We ran PBEsol on MgLa2FeSe6 in R-3 and found that its density of states within about 0.2 eV of the Fermi level is 0.683 states/eV per atom, its spin polarisation near the Fermi level is -64.19 %, its shear modulus (Hill average) is 10.41 GPa, its Young's modulus (Hill average) is 29.59 GPa, its elastic constant C11 is 106.9 GPa and its elastic constant C12 is 66.01 GPa. We ran rSCAN on rhombohedral SbSc2Se in R3m, rhombohedral (in the Sc2SbTe lattice) and found that its density of states within about 0.2 eV of the Fermi level is 0.752 states/eV per atom and its mean Fermi velocity is 2.532 10⁵ m/s. We ran OFR2 on Ag3Cd in Pm-3m (on the lattice of Ag3In) and found that its density of states within about 0.2 eV of the Fermi level is 0.272 states/eV per atom and its mean Fermi velocity is 12.74 10⁵ m/s. When CaRhSi in P4/nmm is calculated with r2SCAN, the density of states within about 0.2 eV of the Fermi level is 0.460 states/eV per atom, the Drude plasma energy (mean over directions) is 3.869 eV, the Drude plasma energy (in the basal plane) is 3.959 eV, the Drude plasma energy (along c) is 3.684 eV, the resistivity times mean free path, ρλ (mean over directions) is 17.11 10⁻¹⁶ Ω m² and the resistivity times mean free path, ρλ (in the basal plane) is 15.93 10⁻¹⁶ Ω m². We ran v2-sregTM on fct CoPt and found that its density of states within about 0.2 eV of the Fermi level is 0.842 states/eV per atom, its mean Fermi velocity is 4.318 10⁵ m/s, its spin polarisation near the Fermi level is -55.17 % and its largest spin moment on one atom is 1.978 μB. When CoPt (P4/mmm) is measured, the ordered moment is 1.7 μB (for Co, on a powder). When rhombohedral CoIn2NiSb2 in R3m, rhombohedral ((10-10) plane strained biaxially by -0.5%) is calculated with PBEsol, the density of states within about 0.2 eV of the Fermi level is 0.353 states/eV per atom, the energy relative to the unstrained cell is 0.463 meV/atom and the mean in-plane stress, positive in tension is -0.794 GPa. When Mn2RhB2 in Cmmm (+1.5% shear strain between [010] and [001]) is calculated with LDA, the density of states within about 0.2 eV of the Fermi level is 0.932 states/eV per atom, the spin polarisation near the Fermi level is 6.73 % and the largest spin moment on one atom is 2.159 μB. When NbAu2Zn3 in P4/mmm is calculated with AM05, the density of states within about 0.2 eV of the Fermi level is 0.386 states/eV per atom.